Calculated properties

TlOCl (space group Pmmn) / r2SCAN / formation enthalpy: -0.83 eV per atom
SnGeS2 (space group #26) / r2SCAN+rVV10 / density ρ: 4.68 g/cm3 / energy above the convex hull of competing phases: 20 meV atom⁻¹ / energy of cohesion: 3.81 eV per atom
MgNa2GeS4 (space group #7) / r2SCAN+rVV10 / net magnetization: 0.00 μB per atom
Cs4Pd2Sn9 intermetallic (space group #75) / PBE / formation enthalpy: -0.25 eV per atom
Ta3Co2Be intermetallic (space group #227) / r2SCAN / V/N: 13.7 Å^3/atom
edgarite (FeNb3S6) (space group P6322) / PBE / V/N: 16.8 Å^3/atom; vs measured: volume = 17.53 Å³/atom (diffraction)
K2O2 (potassium oxide) (space group #64) / HSE06 / calculated energy band gap: 4.12 eV
Rb2NbVH6 (rubidium niobium vanadium hydride) (space group #164) / r2SCAN+rVV10 / formation enthalpy: -0.23 eV per atom
TlScSe2 (thallium scandium selenide) (space group #194) / r2SCAN / net magnetization: 0.00 μB per atom
beta-Fe4Se5 / r2SCAN / V/N: 24.2 Å^3/atom
Co5H (space group I4/m) / PBE / V/N: 9.4 Å^3/atom
RbLiGe2S5 (space group P2221) / r2SCAN+rVV10 / net magnetization: 0.00 μB per atom
NaLiGa2Te4 (space group I-4), pair: Li Na / a learned potential, in random cells that it relaxed and DFT didn't / ordering energy ΔE_ord from a machine-learned interatomic potential, in cells optimised with that potential and not with DFT: -4 meV atom⁻¹
MnRuO4 (manganese ruthenium oxide) (space group #109) / HSE06 / formation enthalpy: -1.35 eV per atom
CuAsO4 (space group #15), element: Li / r2SCAN / average Li insertion potential: 4.43 V / theoretical specific capacity for lithium insertion: 128 mAh/g
FrCaI3 (francium calcium iodide) (space group #63) / r2SCAN+rVV10 / formation enthalpy: -1.82 eV per atom